First-principles data

compound & space group & case & theory & remark & result & measured \\
\hline
monoclinic C6 F12 Te2 & P2$_{1}$/c & (1 0 0) facet & DFT (r2SCAN) & - & surface energy 0.03 J m-2 & - \\
monoclinic SrAl$_{2}$O$_{4}$ (strontium aluminum oxide) & C2 & - & r2SCAN+rVV10 & - & mass density 3.58 g/cm^3; energy relative to competing phases 15 meV per atom; cohesive energy (E$_{coh}$) 6.31 eV atom⁻¹ & - \\
orthorhombic intermetallic MnPd$_{3}$Cu$_{4}$ & Pmm2 & - & DFT (r2SCAN) & - & bulk modulus 159 GPa & - \\
monoclinic intermetallic Cs$_{3}$NaAu$_{3}$ & C2/m & neutral Na vacancy & DFT (r2SCAN) & - & change in net spin moment caused by a single vacancy 0.00 Bohr magnetons & - \\
tetragonal TlDyTe$_{4}$ (thallium dysprosium telluride) & P4/nbm & - & G0W0 from r2SCAN & 4f levels left out & theoretical G₀W₀ gap 0.74 eV & - \\
monoclinic Cl1 Se15 Zn16 & Cm & - & r2SCANh & - & ΔE$_{f}$ -0.84 eV atom⁻¹ & - \\
orthorhombic Ag2 Se1 Sn1 Te2 & Cmc2$_{1}$ & - & r2SCANh & - & theoretical minimum direct band gap 0.64 eV; mass density 5.87 g/cm^3; energy relative to competing phases 15 meV per atom & - \\
ScFe4Si2 & Pnnm & - & DFT (r2SCAN) & - & volume per atom 13.2 Å3/atom & - \\
monoclinic Sc$_{5}$ZrN$_{4}$ (scandium zirconium nitride) & C2/m & - & r2SCAN+rVV10 & - & bulk modulus 153 GPa & - \\
orthorhombic Cd1 N2 Si1 & Pna2$_{1}$ & neutral Si vacancy & DFT (r2SCAN) & - & change in net spin moment caused by a single vacancy 0.00 Bohr magnetons & - \\
monoclinic Hg3 Se2 Te1 & Cc & - & HSE06+D3 & - & ΔE$_{f}$ -0.24 eV atom⁻¹ & - \\
orthorhombic Na$_{2}$MgAlF$_{7}$ (sodium magnesium aluminum fluoride) & Imma & - & a hybrid's calculation of manganese's light (HSE06 ΔSCF on r2SCAN+U's structure, scaled to measurement) & - & Mn²⁺ emission energy 2.073 eV & - \\
orthorhombic Y$_{15}$WPt$_{16}$P$_{16}$ (yttrium tungsten platinum phosphide) & Fmm2 & - & DFT (r2SCAN) & - & ΔE$_{f}$ -1.41 eV atom⁻¹ & - \\
Y2(CN2)3 & C2/m & interstitial O & DFT (r2SCAN) & - & binding energy (BE) of one additional O atom -0.30 eV; change in cell volume induced by one extra oxygen atom 1.6 Å3; change in total cell magnetisation on addition of one oxygen atom 0.00 Bohr magnetons & - \\
hexagonal Cs2 O6 S2 & P6$_{3}$mc & - & r2SCAN+rVV10 & - & mass density 3.68 g/cm^3; energy relative to competing phases 20 meV per atom; cohesive energy (E$_{coh}$) 4.29 eV atom⁻¹ & Cs2 O6 S2 (hexagonal): density 3.503 g/cm³ (293 K, X-ray density) \\
monoclinic intermetallic Li$_{2}$Mg & C2/m & - & r2SCAN+rVV10 & - & total magnetic moment per atom 0.00 μ_B/atom & - \\
NaSbSe2 & I41/amd & no spin & DFT (r2SCAN) & - & volume per atom 25.0 Å3/atom & - \\
orthorhombic NbTe$_{3}$ (niobium telluride) & Cmcm & - & DFT (r2SCAN) & - & bulk modulus 33 GPa & - \\
hexagonal KSc$_{3}$Se$_{4}$ (potassium scandium selenide) & P6$_{3}$/mmc & - & r2SCAN+rVV10 & - & mass density 4.47 g/cm^3; energy relative to competing phases 18 meV per atom; cohesive energy (E$_{coh}$) 4.91 eV atom⁻¹; electronic DOS g(E$_{F}$) 0.46 per eV per atom & - \\
η-Mn$_{3}$N$_{2}$ & - & - & the RPA on formation and cohesion (on r2SCAN's orbitals) & - & RPA cohesive energy 3.84 eV atom⁻¹ & - \\
LaZn3Ge & I4mm & (110) surface & DFT (r2SCAN) & - & surface energy 1.16 J m-2 & - \\
cubic ZnSc$_{2}$Se$_{4}$ (zinc scandium selenide) & Fd-3m & - & r2SCAN+rVV10 & - & shear modulus 30 GPa; tensile modulus 78 GPa & - \\
tetragonal Ag1 Cu1 Si1 Te4 Zn1 & I-4 & - & an optimally tuned hybrid with spin-orbit coupling & - & theoretical band gap E$_{g}$ 0.94 eV & - \\
monoclinic Sb1 Se2 & C2/m & - & HSE06+D3 & - & total magnetic moment per atom 0.00 μ_B/atom & - \\
cubic ScTi$_{3}$N (scandium titanium nitride) & Pm-3m & - & DFT (r2SCAN) & - & mass density 4.38 g/cm^3; energy relative to competing phases 167 meV per atom; cohesive energy (E$_{coh}$) 5.29 eV atom⁻¹; electronic DOS g(E$_{F}$) 0.63 per eV per atom & - \\
tetragonal Ag2 Ge1 Mg1 O4 & I-4 & - & hybrid DFT (HSE06) & - & theoretical band gap E$_{g}$ 1.99 eV & - \\
monoclinic Na2 O7 P2 Zn1 & P2$_{1}$/c & - & DFT (r2SCAN) & - & total magnetic moment per atom 0.00 μ_B/atom & - \\
orthorhombic Zr$_{3}$N$_{4}$ & - & - & DFT (r2SCAN) & - & ΔE$_{f}$ -1.81 eV atom⁻¹ & - \\
ZnAl4S7 & Pmn21 & Zn on Al's site & the study of a defect in DD-RSH-CAM (on r2SCAN+rVV10's structures) & - & DD-RSH-CAM donor transition level below the conduction band minimum 4.67 eV; E$_{A}$ − E$_{VBM}$ of the defect (DD-RSH-CAM) 1.52 eV; distance of the deepest charge transition level from the closer band edge, calculated with DD-RSH-CAM 1.52 eV & - \\
trigonal HfSe$_{2}$ (hafnium selenide) & P-3m1 & P interstitial & r2SCAN+rVV10, against HSE06's band edges & - & donor level below the CBM 0.55 eV; acceptor charge transition level referenced to the VBM 0.61 eV; ionization energy of the deepest defect level, measured from the nearer band edge 0.55 eV & - \\
orthorhombic Na$_{4}$Ba$_{3}$As$_{4}$ (sodium barium arsenide) & Immm & - & hybrid DFT (HSE06) & - & theoretical minimum direct band gap 0.76 eV & - \\
monoclinic intermetallic Rh$_{2}$PtSn$_{4}$ & C2/m & - & DFT (r2SCAN) & - & total magnetic moment per atom 0.00 μ_B/atom & - \\